Calculated properties

Y5N3P2 [R-3m] by LDA -> volume 16.6 Å³ per atom
SnZr2HfS8 [C2/m], -1.5% isotropic strain within the (001) plane by PBE -> energy relative to the unstrained cell 4.026 meV/atom, mean in-plane stress, positive in tension -1.607 GPa
AlNiF5 [Immm] by PBEsol+U -> largest spin moment on one atom 1.884 μB
InH2F [P4/mmm] by optB86b-vdW -> density of states within about 0.2 eV of the Fermi level 0.067 states/eV per atom
γ-Ge3N4 [Fd-3m] by PBE -> volume 10.3 Å³ per atom
Zn5Hg3S8 [Pm] by PET-OMAD-S (machine-learned potential) -> volume 21.3 Å³ per atom
ZrGeSi4N8 [Pm] by PBEsol -> lowest optical phonon at the zone centre (negative if imaginary) 65.58 cm⁻¹, mean electronic relative permittivity 5.152, long-wavelength refractive index (mean over directions) 2.270
Y2SrTiO6 [R32], at 4 GPa by PBEsol -> volume 14.0 Å³ per atom
HgZnO2 [Cmmm], +1.2% uniaxial strain along [100] by MACE-MPA-0 (machine-learned potential) -> energy relative to the unstrained cell 0.460 meV/atom, uniaxial stress, positive in tension 0.773 GPa
FeB-type NiY by PBEsol -> lattice constant a 7.019 Å, lattice constant b 4.083 Å, lattice constant c 5.392 Å, density 6.345 g/cm³, mean distance to the nearest neighbour 2.659 Å, shortest distance from Y to its first shell of neighbours 2.831 Å; vs expt.: a = 7.12 Å (single crystal, single-crystal rotation and Weissenberg X-ray photographs, on the paper's own axes)
MnFeBiSrO6 [R3], under uniaxial strain of -3% in the [0001] direction by PBE -> volume 11.9 Å³ per atom
Nb2O5 [Pbam] by PBE -> volume 17.6 Å³ per atom; vs expt.: Nb2O5 (C2/c): volume = 11.91 Å³/atom (diffraction)
Co4YC4 [P4_2/nmc] by PBE -> lattice constant a 4.826 Å, lattice constant c 7.093 Å
alpha-KBH4 [F-43m], under uniaxial strain of -1% in the [110] direction by SevenNet-l3i5 (machine-learned potential) -> energy relative to the unstrained cell 0.070 meV/atom, uniaxial stress, positive in tension -0.180 GPa
1T-HfS2, under uniaxial strain of +2% in the [1-100] direction by GW (G0W0@PBEsol) -> calculated smallest direct gap 2.691 eV
Nb3AsP2 [Fdd2] by PET-OMat-S (machine-learned potential) -> formation energy -0.86 eV per atom
Y2GeSnO7 [Cm], -2.25% isotropic strain within the (010) plane by optB88-vdW (remark: doubtful: it includes the strain energy of another functional's geometry) -> energy relative to the unstrained cell 6.797 meV/atom
CdGeAs2 [Amm2], +2% isotropic strain within the (001) plane by PBE -> volume 27.2 Å³ per atom
thortveitite-type Y2Si2O7, -1% isotropic strain within the (100) plane by PBEsol -> calculated band gap 4.84 eV
Ta3Si5 [P4/mmm], at 15 GPa by r2SCAN -> change in volume -7.404 %
Ga2In2PSbAs2 [C2], under uniaxial strain of +1% in the [010] direction by SevenNet-0+D3(BJ) (machine-learned potential) -> volume 26.2 Å³ per atom
Li3SbS3 [R3c] by PET-OMAD-S (machine-learned potential) -> volume 19.1 Å³ per atom
ZnSn2Te3 [P-3m1] by rSCAN -> calculated band gap 0.00 eV
InNaS2 [R-3m], +2.4% isotropic strain within the (0001) plane by PBE -> strain normal to the (0001) plane -1.547 %
AlGa2InO6 [Cm] by PBEsol+D3(BJ) (remark: doubtful: it includes the strain energy of another functional's geometry) -> formation energy -2.16 eV per atom
AuNi3 [Imm2] by MACE-MPA-0 (machine-learned potential) -> shear modulus (Hill average) 57.65 GPa, Young's modulus (Hill average) 155.2 GPa, Poisson's ratio (Hill average) 0.346, longitudinal speed of sound in a polycrystal 4.494 km/s, transverse speed of sound in a polycrystal 2.183 km/s, elastic Debye temperature 312.2 K
Ge3Si [P3m1], under uniaxial strain of +1.2% in the [1-100] direction by PBEsol -> volume 22.3 Å³ per atom
face-centered cubic Ru by LDA -> calculated band gap 0.00 eV; vs expt.: Ru (P63/mmc): band gap = 0 eV (a metal, no gap)
Zn7CdS6Te2 [P3m1], +0.5% isotropic strain within the (11-20) plane by PBEsol -> strain normal to the (11-20) plane -0.410 %
GeSi3O8 [Immm] by HSE06 -> calculated smallest direct gap 5.427 eV
Mg2Ca2OF6 [Pmmn], (001) biaxial strain, ε∥ = +2%, ε⊥ = 0 by PBEsol (remark: doubtful) -> hole mass (harmonic mean over directions) 8.236 m_e
α-LiAlO2 [R-3m] by RPBE (remark: without LO-TO splitting) -> highest zone-center phonon 695 cm⁻¹